Task: estimate the DFT (PBEsol) result for fluorite-type PtGa2 (Fm-3m, No. 225) ((110)-plane biaxial strain: -1%).
Answer: electron-phonon coupling constant λ 0.665 and electrons' mean free path at 300 K 7.742 nm

Q: What does PET-OMat-S (machine-learned potential) give for MgCuP (P63/mmc, No. 194)?
A: The lowest optical phonon at the zone centre (negative if imaginary) is 71.24 cm⁻¹.

Task: estimate the PET-OMAD-S (machine-learned potential) result for Cd2ZnTe3 (I-4m2, No. 119).
Answer: volume 32.1 Å³ per atom

Q: What does PET-MAD-S 1.6+D3(BJ) (machine-learned potential) give for B2NP (Amm2) (-3% uniaxial strain along [100])?
A: The volume is 10.3 Å³ per atom.

Task: estimate the HSE06 hybrid DFT result for ScGaN2 (P-4m2, No. 115) (constrained to the ScAlN2 lattice).
Answer: calculated band gap 3.36 eV

Task: estimate the PET-MAD-S 1.6 (machine-learned potential) result for CaGeN2 (R-3m) (remark: without LO-TO splitting).
Answer: highest zone-center phonon frequency 981 cm⁻¹

Task: estimate the r2SCAN meta-GGA result for LaAl2Ge2 (P-3m1, No. 164) ([0001] axis strained uniaxially by +2%).
Answer: density of states within about 0.2 eV of the Fermi level 0.358 states/eV per atom, Drude plasma energy (mean over directions) 4.323 eV, Drude plasma energy (in the basal plane) 5.083 eV, Drude plasma energy (along c) 2.097 eV, resistivity times mean free path, ρλ (mean over directions) 18.28 10⁻¹⁶ Ω m² and resistivity times mean free path, ρλ (in the basal plane) 13.47 10⁻¹⁶ Ω m²

Q: What does PET-OMat-S (machine-learned potential) give for Pb2CdTe3 (P-3m1, No. 164)?
A: The lowest optical phonon at the zone centre (negative if imaginary) is 16.14 cm⁻¹.

Q: What does PBEsol0 give for InAl2N3 (P3m1)?
A: The calculated smallest direct gap is 3.028 eV.

Task: estimate the DFT (PBE) result for strontiofluorite (SrF2).
Answer: calculated smallest direct gap 6.788 eV

Q: What does WC give for LiF ((111)-plane biaxial strain: +1%)?
A: The energy relative to the unstrained cell is 0.518 meV/atom and the mean in-plane stress, positive in tension is 1.618 GPa.

Task: estimate the r2SCAN meta-GGA result for cubic antiperovskite K3AuO ((001) in-plane biaxial strain of -1.5%, no out-of-plane cell relaxation).
Answer: energy relative to the unstrained cell 2.827 meV/atom and mean in-plane stress, positive in tension -0.947 GPa

Q: What does DFT (PBEsol) give for fluorite-type GeO2?
A: The lowest optical phonon at the zone centre (negative if imaginary) is 251.9 cm⁻¹.

Task: estimate the HSE06@PBE result for AlBN2 (P-4m2, No. 115).
Answer: calculated band gap 3.99 eV

Q: What does r2SCAN meta-GGA give for CaSSe4 (Cmcm, No. 63)?
A: The formation energy is -0.55 eV per atom.

Q: What does GW (G0W0 from PBEsol) give for GaAs ([001] axis strained uniaxially by +1.5%)?
A: The calculated band gap is 1.10 eV.
In experiments on unstrained GaAs (sphalerite, F-43m), the band gap is 1.42 eV (298 K).

Q: What does PET-OMat-S (machine-learned potential) give for Hf2ZrCN2 (P3m1, No. 156)?
A: The bulk modulus is 230 GPa.

Q: What does DFT-LDA give for cadmium thiogallate (CdGa2S4)?
A: The hole mass (harmonic mean over directions) is 0.413 m_e.
In the lab, it shows a hole mass of 0.59 m_e (single crystal, 10 K, analysis of measured exciton spectra).

Task: estimate the DFT (PBEsol) result for InAl2BN4 (P-42m, No. 111) ([001] axis strained uniaxially by -1%).
Answer: lattice constant a 4.388 Å, lattice constant c 4.227 Å, density 4.808 g/cm³, mean distance to the nearest neighbour 1.768 Å, shortest distance from B to its first shell of neighbours 1.647 Å and longest distance from B to its first shell of neighbours 1.647 Å

Q: What does DFT (PBEsol) give for Sr4Cl7F (P-43m, No. 215)?
A: The density is 3.255 g/cm³, the mean distance to the nearest neighbour is 2.910 Å, the lattice constant a is 6.805 Å, the mean distance from F to its 4 nearest neighbours is 2.833 Å and the mean distance from Cl to its 4 nearest neighbours is 2.965 Å.

Q: What does PW91 give for Pt2Si (I4/mmm, No. 139) ((001)-plane biaxial strain: -3%)?
A: The density of states within about 0.2 eV of the Fermi level is 0.242 states/eV per atom and the mean Fermi velocity is 11.70 10⁵ m/s.

Q: What does r2SCAN meta-GGA give for K2PdCl4 (P4/mmm, No. 123)?
A: The volume is 29.1 Å³ per atom.
In experiments on it, the volume is 28.77 Å³/atom (diffraction).

Q: What does DFT (PBEsol) give for zinc-blende GaSb (F-43m) (-2% uniaxial strain along [001])?
A: The volume is 28.3 Å³ per atom.

Q: What does PBE+D4 give for cubic BAs (F-43m, No. 216) ((001)-plane biaxial strain: +3%)?
A: The mean electron effective mass is 0.31 electron masses.

Task: estimate the EAM (force field) result for PdPt3 (Pm-3m).
Answer: shear modulus (Hill average) 64.08 GPa, Young's modulus (Hill average) 178.8 GPa, highest zone-centre vibration of the computed cell 182.5 cm⁻¹, energy of mixing from Pd and Pt in the Fm-3m structure 2.102 meV/atom, Poisson's ratio (Hill average) 0.395 and longitudinal speed of sound in a polycrystal 4.378 km/s

Q: What does DFT (PBEsol) give for MgHgS2 (P-4m2, No. 115)?
A: The bulk modulus is 59 GPa.

Task: estimate the PBE+D3(BJ) result for B3 BeTe ([111] axis strained uniaxially by +1%).
Answer: calculated band gap 2.97 eV
In experiments on unstrained BeTe (F-43m), the band gap is 2.8 eV (indirect).

Task: estimate the r2SCAN meta-GGA result for Ag3Rh (P-6m2, No. 187).
Answer: calculated band gap 0.00 eV

Task: estimate the r2SCAN meta-GGA result for Pd (remark: doubtful).
Answer: resistivity at 300 K 9.7 μΩ cm
Measurements on it find a resistivity of 10.8 μΩ cm (bulk value).

Q: What does DFT (PBEsol) give for SiO2 (Cc, No. 9)?
A: The bulk modulus is 16 GPa.
When SiO2 (amorphous) is measured, the bulk modulus is 36 GPa (293 K, vitreous silica aged at 1000 C).

Task: estimate the PET-OMAD-S (machine-learned potential) result for TiAg2Al (P4mm, No. 99).
Answer: lowest optical phonon at the zone centre (negative if imaginary) 93.33 cm⁻¹

Q: What does DFT (PBEsol) give for NaHgF2 (R-3m, No. 166)?
A: The elastic constant C44 is -1.70 GPa.